## kesterite CZTS, under biaxial strain of -0.8% in the (001) plane
PBE results
calculated min. direct gap: 0.248 eV

## cubic strontium stannate
HSE06@PBE results
calculated band gap Eg: 3.61 eV
experiment: SrSnO3 (Pnma): band gap = 4.1 eV

## tetragonal Ti4HfN5 (I4/m)
LAK results
calculated band gap Eg: 0.00 eV

## monoclinic Mg2GaAlIn2O8 (Pm), ε_[001] = +2%, uniaxial
MS2 results
calculated band gap Eg: 2.30 eV

## WMo3O12 (Pm), +1% biaxial strain in the (001) plane
PBE0 results
calculated min. direct gap: 4.490 eV

## trigonal Re2CaBaH18 (P-3m1), ε_[0001] = +2.4%, uniaxial
HSE06 results
calculated min. direct gap: 4.690 eV

## tetragonal MoWO6 (P4mm)
PBE results
lowest optical phonon frequency at Γ (imaginary shown as negative): -724.3 cm-1

## trigonal VZrO4 (P-3m1)
LDA (VWN) results
DOS within ~0.2 eV of EF: 0.462 states/eV per atom
near-EF spin polarization: 99.95 %
largest local magnetic moment (spin contribution): 0.998 μ_B

## rhombohedral zinc germanium nitride (ZnGeN2) (R-3m), under biaxial strain of +1% in the (10-10) plane
PET-OMAD-S (machine-learned potential) results
lowest optical phonon frequency at Γ (imaginary shown as negative): 71.17 cm-1

## orthorhombic Al2In2P3Sb (Cmm2), atomic ordering with Cmm2 symmetry
PBEsol results
mean atomic volume: 24.8 Å³/atom

## GaSc5N6 (P-6m2), -1.5% uniaxial strain along [0001]
r2SCAN results
lattice parameter along the a axis: 3.697 angstrom
lattice constant c: 13.20 angstrom
volumetric mass density: 4.024 g/cc
mean NN distance: 2.133 angstrom
shortest bond length from N to its first coordination sphere: 2.128 angstrom
first-shell N bond distance (max.): 2.244 angstrom

## tetragonal MnNaP (P4/nmm)
revPBE results
remark: doubtful: it includes the strain energy of another functional's geometry
ΔEf: -0.41 eV/atom